| crystal | space group | case | theory | remark | result | observed |
|---|---|---|---|---|---|---|
| KZnAuSe₂ | Cmme, no. 67 | - | MS1 | - | conduction-band effective mass 0.35 m_e | - |
| KTlI₂ | R3m, no. 160 | uniaxial strain ∥ [112̄0]: +3% | PBEsol | - | mean atomic volume 43 Å3/atom | - |
| Cs2MgGeCl6 | Fm-3m | - | PET-MAD-S 1.6 (machine-learned potential) | without LO-TO splitting | maximum zone-center phonon frequency (no LO-TO splitting) 276 cm^-1 | - |
| SrMg₂PtSn | Fmm2, no. 42 | - | PBEsol | - | mean atomic volume 24 Å3/atom | - |
| Cu2HgSnS4 | I-42m | -1.5% biaxial strain in the (001) plane | MACE-MPA-0 (machine-learned potential) | - | mean atomic volume 22 Å3/atom | - |
| MgHg2S3 | Cmc21 | - | r2SCAN | - | E_f -0.7 eV per atom | - |
| SnZn3Se2Te2 | Amm2 | - | PBEsol | doubtful | direction-averaged optical dielectric constant 11.89; direction-averaged n(0) 3.448 | - |
| chalcopyrite MgSiAs2 | I-42d | - | PBEsol | - | calculated band gap Eg 1.1 eV | band gap 1.83 eV |
| Co₃PtAl₄ | R3, no. 146 | - | HSE06 | - | calculated band gap Eg 0.0 eV | - |
| CsNa₄CuO₂Se | P4/mmm, no. 123 | - | HSE12 | - | bulk modulus 33 GPa | - |
| H2HgNCl | Pmma | - | HSE06+D3 | - | lowest zone-centre optic mode frequency (negative when imaginary) 39.04 cm^-1 | - |
| Cd₃Hg₃Se₅Te | P3m1, no. 156 | -1% isotropic strain within the (101̄0) plane | LDA | - | mean atomic volume 29 Å3/atom | - |
| W₂CuCS₂ | P3m1, no. 156 | - | PBEsol | - | lowest zone-centre optic mode frequency (negative when imaginary) 79.95 cm^-1 | - |
| BaFe₂O₆ | P3̄1m, no. 162 | - | PBEsol | not the ground state | elastic stiffness constant C44 35.62 GPa; ω_max(Γ) of the simulation cell 658.3 cm^-1; highest spin magnetic moment among all atomic sites 2.163 μ_B; Poisson's ratio (Voigt–Reuss–Hill average) 0.332; vL (polycrystal) 5.755 km s⁻¹; polycrystalline transverse sound velocity 2.887 km s⁻¹ | - |
| SrMgIn₄Pd₂ | Immm, no. 71 | - | SG4 | - | E_f -0.5 eV per atom | - |
| NiCoO₂ | R3̄m, no. 166 | +3.6% isotropic strain within the (0001) plane | r2SCAN | - | lowest zone-centre optic mode frequency (negative when imaginary) 195.0 cm^-1 | - |
| Ti₆HfAl | P6̄m2, no. 187 | -0.5% isotropic strain within the (0001) plane | r2SCAN+SOC | - | mean atomic volume 18 Å3/atom | - |
| Ta2Pd | I4/mcm | on the lattice of Ta2Ni | HSE06 | - | density of states within about 0.2 eV of the Fermi energy 0.694 states/eV per atom | - |
| rock-salt PbS | - | uniaxial strain ∥ [110]: +1.5% | r2SCAN+rVV10 | - | mean atomic volume 26 Å3/atom | unstrained PbS (Fm-3m): volume 26.15 Å³/atom (diffraction) |
| fluorite-type NiSi₂ | - | uniaxial strain ∥ [110]: +2% | vdW-DF2 | - | density of states within about 0.2 eV of the Fermi energy 0.332 states/eV per atom; mean carrier speed at the Fermi energy 7.226 10⁵ m/s; E(ε) − E(0) 1.733 meV/atom; uniaxial stress (tension positive) 2.018 GPa | - |
| KC | Immm | - | r2SCAN | - | lowest zone-centre optic mode frequency (negative when imaginary) 115.9 cm^-1 | - |
| Ti₃Al₅ | Fmm2, no. 42 | - | MACE-MPA-0 (machine-learned potential) | - | E_f -0.2 eV per atom | - |
| BaLiIn₃ | I4̄m2, no. 119 | - | r2SCAN | - | E_f -0.5 eV per atom | - |
| Li2SnGeSe4 | Cm | - | PBEsol | doubtful | mh* (harmonic average over directions) 0.442 m_e | - |